First-principles data

When a neutral Sr self-interstitial (Sr_i) in SrTa2O6 (space group P4/mmm) (36 atoms/cell) is calculated with GGA-PBEsol (remark: doubtful), the net spin moment of the cell is 0.188 μB and the largest spin moment on one atom is 0.011 μB. When Ga2AlP3 (space group Cc) is calculated with HSE06, the lattice constant a is 6.699 Å, the lattice constant b is 11.60 Å, the lattice constant c is 6.699 Å, the density is 3.510 g/cm³, the mean distance to the nearest neighbour is 2.367 Å and the β of the conventional cell is 109.5 °. When the (100) surface of PbHg4Se5 (space group Imm2) (8.8 Å film) is calculated with PET-MAD-S 1.6 (machine-learned potential), the surface energy is 0.19 J/m². When the (010) surface of InAl3As3Sb (space group Cm) (4.2 Å film) is calculated with HISS, the electron affinity is 3.50 eV. When the HfV6Ge6(10-11) surface (space group P6/mmm) (7.8 Å thick) is calculated with r2SCAN+SOC (remark: doubtful: it includes the strain energy of another functional's geometry), the surface energy is 1.96 J/m². When Mo replacing Sn (Mo_Sn) in romarchite (SnO) (site fraction 1/16) is calculated with r2SCAN+rVV10 (remark: doubtful: differences from other cells or methods may come from unequal k-meshes, smearings or other settings), the largest spin moment on one atom is 2.086 μB. When CaFeNiSi2 (space group I-4m2) is calculated with PET-OMat-S (machine-learned potential) (remark: without LO-TO splitting), the highest zone-center phonon is 382 cm⁻¹. We ran rVV10 on In5GaTeSe5 (space group Cm) and found that its shear modulus (Hill average) is 13.02 GPa, its Young's modulus (Hill average) is 33.60 GPa and its Poisson's ratio (Hill average) is 0.290. When Pd8Ga2Ge (space group Immm) is calculated with HSE06, the density of states within about 0.4 eV of the Fermi level is 0.288 states/eV per atom. We ran GGA-PBEsol on a neutral V-on-Te antisite in Cu3VS2Te2 (space group Cmm2) (32-atom cell, from the pure elements) and found that its formation energy is 4.69 eV. We ran BEEF-vdW on Cl replacing O (Cl_O) in Y3O (space group R-3c) (site fraction 1/8) and found that its density of states within about 0.4 eV of the Fermi level is 1.099 states/eV per atom. We ran r2SCAN+D3(BJ)-ATM on B replacing C (B_C) in TiTa2C2 (space group C2/c) (site fraction 1/12) and found that its density of states within about 0.4 eV of the Fermi level is 0.475 states/eV per atom. We ran LDA on Mn replacing Zr (Mn_Zr) in Co2ZrSi2 (space group I4/mmm) (site fraction 1/5) (remark: doubtful: it includes the strain energy of another functional's geometry) and found that its substitution energy is 3.75 eV. We ran mBEEF on Co2GaGe2 (space group P-3m1) and found that its density of states within about 0.4 eV of the Fermi level is 0.374 states/eV per atom. When Rb5KAsBi (space group P3m1) is calculated with SCAN+rVV10, the volume is 45.4 Å³ per atom. When NaCuF3 (space group Pnma) is calculated with HSE06, the lattice constant a is 5.903 Å, the lattice constant b is 7.472 Å, the lattice constant c is 5.455 Å, the density is 3.963 g/cm³, the mean distance to the nearest neighbour is 1.984 Å and the shortest distance between two atoms is 1.881 Å. When the ordered In0.2Al0.8Sb(100) surface (space group I-4m2) (6.6 Å thick) is calculated with GGA-PBEsol, the calculated band gap is 0.00 eV. We ran HSE06 on TiV2Mn (space group Immm) (remark: doubtful: it includes the strain energy of another functional's geometry) and found that its formation energy is 0.21 eV per atom. When Sn replacing Si (Sn_Si) in SiP (space group P-3m1) (site fraction 1/18) is calculated with rVV10, the calculated widest gap near the Fermi level is 0.293 eV and the calculated gap between filled and empty levels is 0.293 eV. Experimentally, undoped SiP (Cmc21) has a band gap of 1.71 eV. We ran GGA-PBEsol on the ordered PbSe0.5Te0.5(100) surface (space group I41/amd) (12.6 Å thick) and found that its electron affinity is 3.75 eV. We ran r²SCAN on In replacing Sn (In_Sn) in ordered Mg0.5Cd1.5SnO4 (space group Imm2) (site fraction 1/4) (remark: doubtful) and found that its net spin moment of the cell is 1 μB. We ran r²SCAN on MgCd2S2Se (space group Cm) and found that its lattice constant a is 7.222 Å, its lattice constant b is 12.47 Å, its lattice constant c is 4.178 Å, its density is 4.244 g/cm³, its mean distance to the nearest neighbour is 2.497 Å and its mean distance from Se to its 4 nearest neighbours is 2.605 Å. We ran HSE06 on ZnInNO (space group Pmc21) and found that its calculated band gap is 1.09 eV. When Hg2Mg2S3Te (space group P4mm) is calculated with LDA, the density of states within about 0.4 eV of the Fermi level is 0.152 states/eV per atom. We ran MACE-MPA-0+D3(BJ) (machine-learned potential) on La2NiTiO6 (space group P21/c) and found that its shear modulus (Hill average) is 78.44 GPa, its Young's modulus (Hill average) is 204.5 GPa, its Poisson's ratio (Hill average) is 0.304, its longitudinal speed of sound in a polycrystal is 6.520 km/s, its transverse speed of sound in a polycrystal is 3.463 km/s and its elastic Debye temperature is 500.5 K. We ran r²SCAN on Fe5Ir7 (space group Cmmm) (remark: not the ground state) and found that its volume is 13.5 Å³ per atom. When Au2Ag3 (space group Immm) is calculated with r2SCAN+rVV10, the density of states within about 0.2 eV of the Fermi level is 0.248 states/eV per atom. We ran r²SCAN on Y5AgIn4 (space group P4/mmm) and found that its calculated band gap is 0.00 eV. When I replacing Te (I_Te) (site 3 of 4) in Cd2ZnSeTe2 (space group P3m1) (site fraction 1/16) is calculated with r²SCAN, the lattice constant a is 4.435 Å, the lattice constant c is 21.98 Å, the mean distance from the doped site to its 4 nearest neighbours is 3.036 Å and the change in volume per atom is 1.139 %. We ran r²SCAN on a neutral Co vacancy (4-fold site) in PtCoGe (space group P3m1) (36-atom cell) (remark: doubtful: it relaxed to a cell whose proportions differ from the given one's by over 8%) and found that its density of states within about 0.4 eV of the Fermi level is 0.463 states/eV per atom, its spin polarisation near the Fermi level is -28.37 %, its net spin moment of the cell is 12.61 μB and its largest spin moment on one atom is 1.710 μB. We ran HSE06 on Sc replacing La (Sc_La) in rhombohedral LaAlO3 (site fraction 1/8) and found that its lattice constant a is 5.340 Å, its lattice constant c is 13.07 Å and its change in volume per atom is -0.680 %. When As substituting for Ir in VIr3 (space group Pm-3m) (8.33% As) is calculated with r²SCAN, the lattice constant a is 3.821 Å, the mean distance from the doped site to its 12 nearest neighbours is 2.741 Å and the change in volume per atom is 0.896 %.